Calculated properties

compound  space group  system  functional  result  lab value
CaPtGe  P21/c  (001) surface, 10.5 Å film  r2SCAN  electronic density of states near the Fermi level (within about 0.2 eV) 0.527 states/eV per atom  -
2H-CuO2Sc  -  Fe substituting for Cu (Fe_Cu), site fraction 1/8  PBEsol  total spin magnetic moment of the cell 3 Bohr magnetons; maximum atom-resolved spin moment 2.633 Bohr magnetons  -
AuCaSr2(1 1 0) slab  Pnma, orthorhombic  slab thickness = 9.4 Å  HSE06  calculated VBM–CBM gap 0.0 eV  -
anatase O2Ti(1 1 0) slab  I4_1/amd, tetragonal  slab thickness = 6.7 Å  PBEsol  EA 4.3 eV  O2Ti (anatase, I41/amd): electron affinity 4.1 eV (conduction band minimum relative to vacuum)
Ir5PtSc6  Cmmm, orthorhombic  -  r2SCAN+D3(BJ)+SOC  electronic density of states near the Fermi level (within about 0.4 eV) 0.318 states/eV per atom  -
Sc4Li2Al3Ga  Amm2  -  PBEsol  bulk modulus B0 62 GPa  -
orthorhombic AgGaS2(0 1 0) slab  -  slab thickness = 7.9 Å  HISS  calculated VBM–CBM gap 3.4 eV  AgGaS2 (Pna21): band gap 2.7 eV (nanostructure, 295 K, optical absorption)
GaN2PZr4(11-20) slab  P-6m2, hexagonal  slab thickness = 6.6 Å  PBEsol  surface energy σ 2.0 J/m^2  -
AgCd3Pt  Cm, monoclinic  -  RPA@r2SCAN  formation energy -0.2 eV/atom  -
Na4O4Ti  P-1, triclinic  neutral missing Na atom (v_Na) (site 2 of 4), 36-atom simulation cell, with respect to the elemental phases  r2SCAN  formation energy 4.3 eV  -
CsMgAgS2  Cmme  -  HSE06  calculated VBM–CBM gap 3.4 eV  -
Ti2Ni3CuAl2  P3m1  Pd substituting for Ni (next to 3 Al, 1 Cu, 3 Ni and 4 Ti), 1 in 12  r2SCAN+rVV10  electronic density of states near the Fermi level (within about 0.4 eV) 0.525 states/eV per atom  -
Ni8ScTi3  R3m, rhombohedral  -  SOGGA  electronic density of states near the Fermi level (within about 0.4 eV) 1.170 states/eV per atom  -
Y2MnGa3  P63/mmc  -  HSE06  electronic density of states near the Fermi level (within about 0.4 eV) 0.439 states/eV per atom; spin polarization near the Fermi level 16.56 %; maximum atom-resolved spin moment 4.205 Bohr magnetons  -
In2N5Sc2Y(1 1 0) slab  I4/mmm, tetragonal  slab thickness = 7.0 Å  r2SCAN  avg. NN distance rNN 2.252 Å; film thickness (nucleus to nucleus) 4.910 Å; shortest nearest-neighbor distance 2.167 Å  -
La2O5Sn  Pbam, orthorhombic  -  HISS  mean atomic volume 13 Å³/atom  -